Computed values

formula, symmetry, method, remark, formation energy [eV per atom], expt.
Ba2BiNbO6, "C2/m, no. 12", MACE-MPA-0 (machine-learned potential), -, -2.59, -
BaCaBiSbO6, "R3, no. 146", MACE-MPA-0+D3(BJ) (machine-learned potential), -, -2.29, -
Mo3ZrSe8, P-3m1, rVV10, -, -0.54, -
In4S4TeSe, "Imm2, no. 44", LAK, doubtful: it includes the strain energy of another functional's geometry, -0.76, -
Pb3SnSe4, R-3m, optB88-vdW, -, -0.57, -
Ir4As4TeSe3, "R3, no. 146", mBEEF, -, -0.50, -
rubidium tetrafluoroaluminate (RbAlF4), "P4/mmm, no. 123", PBEsol, -, -3.34, -
Ca6SnPbNF, "F-43m, no. 216", PBEsol, -, -1.31, -
NbTiPtSe6, "P3m1, no. 156", PET-OMat-S (machine-learned potential), doubtful: it includes the strain energy of another functional's geometry, -0.75, -
Cs2NaLiZn2Se4, "C222, no. 21", r2SCAN, -, -1.20, -
Sn5PbC4Ge2, "P1, no. 1", r2SCAN, -, 0.72, -
LaTiSiGe2, "I-4m2, no. 119", LDA, -, -0.58, -
Ga2Al3PSb4, R3m, WC, doubtful: it includes the strain energy of another functional's geometry, -0.18, -
Ti3W3Al2C4, "P3m1, no. 156", AM05, doubtful: it includes the strain energy of another functional's geometry, -0.55, -
MgPt3S8, R-3m, PBEsol, doubtful: it includes the strain energy of another functional's geometry, -0.42, -
ordered InP0.5Sb0.5, "C2/m, no. 12", BEEF-vdW, -, 0.04, -
MoSi3C4, "P3m1, no. 156", PBEsol, -, 0.01, -
CuAu-ordered copper aluminum selenide, "P-4m2, no. 115", rSCAN, doubtful: it includes the strain energy of another functional's geometry, -0.75, -
La2Pd3Ge, "R-3m, no. 166", HSE06, -, -0.91, -
chalcopyrite CuInSe2, I-42d, LDA, -, -0.40, formation enthalpy -200 kJ/mol
TaGe, "P-6m2, no. 187", HSE06, -, -0.19, -
ordered FrBr0.75I0.25, "Cmmm, no. 65", PET-MAD-S 1.6 (machine-learned potential), doubtful: it relaxed to a cell whose proportions differ from the given one's by over 8%, -1.90, -
Mg3Hf5ZrIn3, "P-1, no. 2", PBEsol, -, -0.11, -
barium monosilicide (BaSi), "Pnma, no. 62", PBEsol, -, -0.49, "BaSi (Cmcm): formation enthalpy -100.2 kJ/mol, or -0.5193 eV/atom (powder, Knudsen effusion vapour pressures)"